Computed values

ordered W0.5Mo0.5S1.5Se0.5 (P3m1, No. 156), -2.4% uniaxial strain along [0001]
functional: HSE06@PBE
theoretical Eg: 0.97 eV

zinc-blende aluminum monophosphide, +1.2% biaxial strain in the (110) plane
functional: TPSS
theoretical Eg: 1.60 eV
measured: unstrained AlP (F-43m): band gap = 2.5 eV (4 K, excitonic edge of the indirect gap)

ordered Sb2Se0.5Te2.5 (Cm, No. 8)
functional: HSEsol
theoretical Eg: 0.50 eV

Sr2TiN2Br2 (I4/mmm, No. 139)
functional: DFT-HSE06
theoretical Eg: 1.07 eV

SiGe2N4 (I-42d)
functional: HSE06@PBE
theoretical Eg: 4.12 eV

ordered AlAs0.5Sb0.5 (P3m1, No. 156)
functional: GW (G0W0@PBE)
theoretical Eg: 0.96 eV

C15 ZrNi2, at 6 GPa
functional: AM05
theoretical Eg: 0.00 eV

BaSrHfZrO6 (F-43m)
functional: HSE06@PBE
theoretical Eg: 5.27 eV